First-principles data

formula & symmetry & system & functional & remark & result & measured \\
\hline
KLi4CuO2Se & P4/mmm & - & DFT-r2SCAN & - & volume per atom 16.5 Å3/atom & - \\
scandium orthovanadate (ScVO$_4$) & P2/c & pressure: 12 GPa & DFT-HSE06 & - & calculated min. direct gap 3.659 eV & ScVO4 (I41/amd) at ambient pressure: optical gap = 3.49 eV (77 K, lowest band of the luminescence excitation spectrum) \\
zinc orthogermanate (Zn$_2$GeO$_4$) & Imma & - & DFT-PBEsol & - & formation energy -1.60 eV/atom & - \\
W3MoTe8 & P-6m2 & - & DFT (LDA) & - & volume per atom 24.2 Å3/atom & - \\
CaMgO$_2$ & Pmmn & - & vdW-DF-C09 & doubtful: it includes the strain energy of another functional's geometry & formation energy -3.08 eV/atom & - \\
SnNi$_2$Ag & P4/mmm & - & SCAN+rVV10 & - & density of states within about 0.2 eV of the Fermi energy 0.644 states/eV per atom; Fermi-surface average of v$_F$ 3.764 10⁵ m/s & - \\
LaCaSe$_2$ & R$\bar{3}$m & - & r²SCAN+SOC & - & formation energy -2.24 eV/atom & - \\
germanium monophosphide (GeP) & C2/m & - & DFT (LDA) & - & density of states within about 0.4 eV of the Fermi energy 0.090 states/eV per atom & - \\